First-principles data

PET-OMat-S (machine-learned potential) gives Bi2InN3 [P-3m1] a formation enthalpy of 0.60 eV per atom.
DFT (PBE) gives SrMnOS [Pmmm] a formation enthalpy of -1.47 eV per atom.
DFT (PBEsol) gives BaPbHf2O6 [Pmm2] a formation enthalpy of -3.09 eV per atom.
PET-OMat-S (machine-learned potential) gives AuLiI2 [R3m] a formation enthalpy of -0.69 eV per atom.
DFT (PBEsol) predicts that Ca3SiTe [P-6m2] has a formation enthalpy of -0.78 eV per atom.
SevenNet-0+D3(BJ) (machine-learned potential) predicts that TiSi3O8 [R-3m] (R-3m-ordered, unlike-pair fraction 50%) has a formation enthalpy of -2.84 eV per atom.
PET-MAD-S 1.6 (machine-learned potential) gives a two-dimensional crystal of HfZrBi2Br2 a formation enthalpy of -0.72 eV per atom.
PET-OMat-S (machine-learned potential) gives PdCuCoSn [P3m1] a formation enthalpy of 0.16 eV per atom.
MACE-MPA-0 (machine-learned potential) predicts that Li2TaNbO6 [R3] has a formation enthalpy of -2.73 eV per atom.
DFT (PBEsol) gives HfZrTiN3 [C2/c] a formation enthalpy of -1.88 eV per atom.
r2SCAN meta-GGA gives SnGe [Imm2] a formation enthalpy of 0.06 eV per atom.
vdW-DF-cx predicts that Na2MgCd [P63/mmc] has a formation enthalpy of 0.02 eV per atom.
r2SCAN meta-GGA gives LaIrSi3 [I4mm] (remark: doubtful: it includes the strain energy of another functional's geometry) a formation enthalpy of -0.90 eV per atom.
Experimentally, Ca2V2O7 (P-1) has a formation enthalpy of -3083 kJ/mol (298 K, Kubaschewski's thermochemical tables). PBE+U predicts that Ca2V2O7 [P-1] has a formation enthalpy of -2.92 eV per atom.
PET-MAD-S 1.6 (machine-learned potential) predicts that YCu4Al8 [I4/mmm] has a formation enthalpy of -0.34 eV per atom.
DFT (PBE) predicts that Ti3Co3Ge2Si [P-6] (remark: doubtful: it includes the strain energy of another functional's geometry) has a formation enthalpy of -0.64 eV per atom.
DFT (PBE) predicts that Cu2In2O5 [P6_3/mmc] has a formation enthalpy of -0.93 eV per atom.
PBE+D3(BJ) predicts that Ti2Se3S [Cm] has a formation enthalpy of -1.19 eV per atom.
DFT (PBE) predicts that Ta2NbPO10 [Pm] has a formation enthalpy of -2.44 eV per atom.
DFT (PBEsol) gives Ni2AuSn [Fm-3m] a formation enthalpy of -0.17 eV per atom.
LAK predicts that Hf2PtZn [P4mm] (remark: doubtful: it includes the strain energy of another functional's geometry) has a formation enthalpy of -0.63 eV per atom.
DFT (PBE) predicts that LiSnSb [Cmc21] (remark: doubtful: it includes the strain energy of another functional's geometry) has a formation enthalpy of -0.22 eV per atom.
r2SCAN+rVV10 predicts that Pd3Nb2S8 [Pbam] (remark: doubtful: it includes the strain energy of another functional's geometry) has a formation enthalpy of -0.86 eV per atom.
SevenNet-0+D3(BJ) (machine-learned potential) gives Mg2Cd3O5 [R3m] a formation enthalpy of -1.67 eV per atom.